DFT results

formula & space group & case & measured & method & remark & result \\
\hline
CoAuSn8 & C222 & - & - & GGA-PBEsol & doubtful: the k-mesh, or the interpolation on it, may be too coarse & lattice parameter along the a axis 6.408 Å; lattice parameter b 11.31 Å; lattice parameter c 6.391 Å \\
ZnAl2CGe & P3m1 & at 8 GPa & - & GGA-PBE & doubtful & lattice parameter along the a axis 3.320 Å; lattice parameter c 7.830 Å; average nearest-neighbour interatomic distance 2.214 Å; longest Ge–X distance (X = first-shell neighbor) 2.629 Å; volumetric change -13.34 % \\
BaYCr3O7 (barium yttrium chromium oxide) & Cmm2 & - & - & PBE+U & - & lattice parameter along the a axis 10.92 Å; lattice parameter b 11.52 Å; lattice parameter c 5.618 Å \\
YbSnWO6 (ytterbium tin tungsten oxide) & P4mm & at 9 GPa & - & GGA-PBEsol & - & lattice parameter along the a axis 3.810 Å; lattice parameter c 7.874 Å; crystallographic density D_x 8.303 g cm⁻³; average nearest-neighbour interatomic distance 1.955 Å; shortest bond length from W to its first coordination sphere 1.837 Å; longest W–X distance (X = first-shell neighbor) 1.907 Å \\
Cd5ZnS6 (cadmium zinc sulfide) & P3m1 & -0.5% biaxial strain in the (0001) plane & - & GGA-PBEsol & - & lattice parameter along the a axis 4.038 Å; lattice parameter c 20.08 Å; crystallographic density D_x 4.800 g cm⁻³; average nearest-neighbour interatomic distance 2.465 Å; shortest bond length from S to its first coordination sphere 2.321 Å; longest S–X distance (X = first-shell neighbor) 2.522 Å \\
CuP2BiSe6 & P-31c & +0.75% uniaxial strain along [11-20] & unstrained CuP2BiSe6 (P-31c): a = 6.541, c = 13.263 Å (293 K, diffraction) & PBE+D3(BJ) & - & lattice parameter along the a axis 6.516 Å; lattice parameter c 12.90 Å; crystallographic density D_x 5.627 g cm⁻³; average nearest-neighbour interatomic distance 2.331 Å; shortest bond length from P to its first coordination sphere 2.214 Å; longest P–X distance (X = first-shell neighbor) 2.267 Å \\
niobium dioxide & I41/amd & at 6 GPa & NbO2 (I41/a) at ambient pressure: density 5.9 g/cm³ (X-ray) & GGA-PBE & - & lattice parameter along the a axis 4.009 Å; lattice parameter c 8.695 Å; crystallographic density D_x 5.938 g cm⁻³; average nearest-neighbour interatomic distance 2.005 Å; shortest bond length from Nb to its first coordination sphere 2.005 Å; longest Nb–X distance (X = first-shell neighbor) 2.146 Å \\
WMoCSi & P3m1 & -1% biaxial strain in the (0001) plane & - & GGA-PBEsol & - & lattice parameter along the a axis 2.932 Å; lattice parameter c 6.554 Å; crystallographic density D_x 10.89 g cm⁻³; average nearest-neighbour interatomic distance 2.270 Å; shortest bond length from Mo to its first coordination sphere 2.198 Å; longest Mo–X distance (X = first-shell neighbor) 2.198 Å \\
Sc3Al2N5 (scandium aluminum nitride) & C2/m & +1.5% biaxial strain in the (100) plane & - & r2SCAN meta-GGA & - & lattice parameter along the a axis 10.21 Å; lattice parameter b 3.126 Å; lattice parameter c 7.641 Å; crystallographic density D_x 4.094 g cm⁻³; average nearest-neighbour interatomic distance 2.086 Å; shortest bond length from N to its first coordination sphere 2.045 Å \\
Rb2MnF6 & Fm-3m & +0.8% biaxial strain in the (111) plane & unstrained Rb2MnF6 (cubic, Fm-3m): a = 8.4 Å (form listed for 70-100 C, X-ray powder diffraction); unstrained Rb2MnF6 (cubic, K2PtCl6 type, Fm-3m): density 3.7 g/cm³ (flotation) & GGA-PBEsol & - & lattice parameter along the a axis 8.490 Å; crystallographic density D_x 3.690 g cm⁻³; average nearest-neighbour interatomic distance 2.083 Å; shortest bond length from Mn to its first coordination sphere 1.821 Å; longest Mn–X distance (X = first-shell neighbor) 1.821 Å; lattice strain perpendicular to the (111) planes -0.684 % \\
Al2B2N3As & P-6m2 & - & - & rev-vdW-DF2 & - & lattice parameter along the a axis 3.102 Å; lattice parameter c 13.12 Å; crystallographic density D_x 2.924 g cm⁻³; average nearest-neighbour interatomic distance 1.791 Å \\
Li2NbBiO6 (lithium niobium bismuth oxide) & R-3 & +0.75% uniaxial strain along [0001] & - & GGA-PBEsol & - & lattice parameter along the a axis 5.198 Å; lattice parameter c 14.42 Å; crystallographic density D_x 6.079 g cm⁻³; average nearest-neighbour interatomic distance 1.974 Å; shortest bond length from Bi to its first coordination sphere 2.112 Å; longest Bi–X distance (X = first-shell neighbor) 2.112 Å \\
Cu2V4O11 (copper vanadium oxide) & C2/m & - & - & PBE+U & - & lattice parameter along the a axis 14.89 Å; lattice parameter b 3.537 Å; lattice parameter c 8.939 Å; angle β between the conventional lattice vectors a and c 123.5 deg \\
thortveitite-type magnesium pyroarsenate & - & +1% biaxial strain in the (001) plane & Mg2As2O7 (C2/m): a = 6.567, b = 8.524, c = 4.739 Å (X-ray diffraction, on the paper's own axes); unstrained Mg2As2O7 (thortveitite type, C2/m): density 4.004 g/cm³ (X-ray density) & GGA-PBE & - & lattice parameter along the a axis 6.680 Å; lattice parameter b 8.762 Å; lattice parameter c 4.810 Å; crystallographic density D_x 3.770 g cm⁻³; average nearest-neighbour interatomic distance 1.780 Å; shortest bond length from Mg to its first coordination sphere 2.082 Å \\
MgHg3SeTe3 & P4/mmm & - & - & GGA-PBEsol & - & lattice parameter along the a axis 5.935 Å; lattice parameter c 5.887 Å; crystallographic density D_x 8.710 g cm⁻³; average nearest-neighbour interatomic distance 2.944 Å \\
PdCoOS & R3m & +1% biaxial strain in the (11-20) plane & - & GGA-PBEsol & - & lattice parameter along the a axis 3.031 Å; lattice parameter c 19.26 Å; crystallographic density D_x 7.010 g cm⁻³; average nearest-neighbour interatomic distance 2.026 Å; shortest bond length from O to its first coordination sphere 1.994 Å; longest O–X distance (X = first-shell neighbor) 2.016 Å \\
Mn3Ag2Ge3 (manganese silver germanide) & Pn-3m & - & - & GGA-PBE & - & lattice parameter along the a axis 6.353 Å \\
Al5PAs2Sb2 & Cm & - & - & GGA-PBE & - & lattice parameter along the a axis 13.76 Å; lattice parameter b 4.159 Å; lattice parameter c 10.19 Å; crystallographic density D_x 3.661 g cm⁻³; average nearest-neighbour interatomic distance 2.490 Å; angle β between the conventional lattice vectors a and c 119.5 deg \\
Ti2SiGe & Pmmm & - & - & GGA-PBEsol & - & lattice parameter along the a axis 3.628 Å; lattice parameter b 3.769 Å; lattice parameter c 4.346 Å; crystallographic density D_x 5.490 g cm⁻³; average nearest-neighbour interatomic distance 2.615 Å; shortest bond length from Ti to its first coordination sphere 2.615 Å \\
TaNb2N3 & Pmn21 & - & - & r2SCAN meta-GGA & - & lattice parameter along the a axis 2.948 Å; lattice parameter b 8.643 Å; lattice parameter c 5.108 Å; crystallographic density D_x 10.43 g cm⁻³; average nearest-neighbour interatomic distance 2.223 Å; shortest bond length from Nb to its first coordination sphere 2.225 Å \\
WMoS3Se & Cm & - & - & PBE+D3(BJ) & - & lattice parameter along the a axis 25.13 Å; lattice parameter b 3.182 Å; lattice parameter c 5.513 Å; crystallographic density D_x 7.025 g cm⁻³; average nearest-neighbour interatomic distance 2.423 Å; angle β between the conventional lattice vectors a and c 102.7 deg \\
hafnium titanate & R-3m & - & HfTiO4 (Pbcn): density 7.21 g/cm³ & GGA-PBEsol & - & lattice parameter along the a axis 3.491 Å; lattice parameter c 16.79 Å; crystallographic density D_x 8.161 g cm⁻³; average nearest-neighbour interatomic distance 2.088 Å \\
In2MoO6 (indium molybdenum oxide) & P-31m & - & - & GGA-PBEsol & - & lattice parameter along the a axis 5.267 Å; lattice parameter c 4.429 Å; crystallographic density D_x 6.579 g cm⁻³; average nearest-neighbour interatomic distance 1.978 Å \\
CuH4BiO4 & P2/m & - & - & PBE+D3(BJ) & - & lattice parameter along the a axis 4.416 Å; lattice parameter b 3.740 Å; lattice parameter c 6.105 Å; crystallographic density D_x 5.610 g cm⁻³; average nearest-neighbour interatomic distance 1.228 Å; angle β between the conventional lattice vectors a and c 91.00 deg \\
Sr3Ni2Sn4O14 (strontium nickel tin oxide) & C2 & - & - & PBE+U & - & lattice parameter along the a axis 14.80 Å; lattice parameter b 8.584 Å; lattice parameter c 5.452 Å; angle β between the conventional lattice vectors a and c 92.20 deg \\
Ti3Al5 & Pmmm & -2% uniaxial strain along [100] & - & GGA-PBEsol & - & lattice parameter along the a axis 3.810 Å; lattice parameter b 4.029 Å; lattice parameter c 8.107 Å; crystallographic density D_x 3.717 g cm⁻³; average nearest-neighbour interatomic distance 2.729 Å; shortest bond length from Al to its first coordination sphere 2.695 Å \\
Co3NiSi4 (cobalt nickel silicide) & R3 & -3% biaxial strain in the (0001) plane & - & GGA-PBE & - & lattice parameter along the a axis 6.089 Å; lattice parameter c 7.926 Å; crystallographic density D_x 6.810 g cm⁻³; average nearest-neighbour interatomic distance 2.289 Å; shortest bond length from Ni to its first coordination sphere 2.301 Å; longest Ni–X distance (X = first-shell neighbor) 2.717 Å \\
Li2Ba2PAs & Pmm2 & - & - & GGA-PBE & - & lattice parameter along the a axis 4.489 Å; lattice parameter b 4.575 Å; lattice parameter c 7.774 Å; crystallographic density D_x 4.103 g cm⁻³; average nearest-neighbour interatomic distance 2.850 Å \\
In2Ga2P3As & Pmm2 & - & - & GGA-PBEsol & - & lattice parameter along the a axis 4.020 Å; lattice parameter b 8.068 Å; lattice parameter c 5.741 Å; crystallographic density D_x 4.789 g cm⁻³; average nearest-neighbour interatomic distance 2.428 Å; shortest bond length from Ga to its first coordination sphere 2.373 Å \\
Na3Li2CrO4 (sodium lithium chromium oxide) & Pmn21 & - & - & PBE+U & - & lattice parameter along the a axis 8.270 Å; lattice parameter b 5.783 Å; lattice parameter c 5.099 Å \\
Sr2HfZrO6 (strontium hafnium zirconium oxide) & P4/mcc & - & - & GGA-PBE & - & lattice parameter along the a axis 5.799 Å; lattice parameter c 8.372 Å; crystallographic density D_x 6.381 g cm⁻³; average nearest-neighbour interatomic distance 2.201 Å; shortest bond length from Zr to its first coordination sphere 2.093 Å; longest Zr–X distance (X = first-shell neighbor) 2.108 Å \\
Ni7Ge2Si2 & P3m1 & - & - & GGA-PBEsol & - & lattice parameter along the a axis 3.885 Å; lattice parameter c 9.789 Å; crystallographic density D_x 7.947 g cm⁻³; average nearest-neighbour interatomic distance 2.307 Å; shortest bond length from Ge to its first coordination sphere 2.243 Å; longest Ge–X distance (X = first-shell neighbor) 2.668 Å \\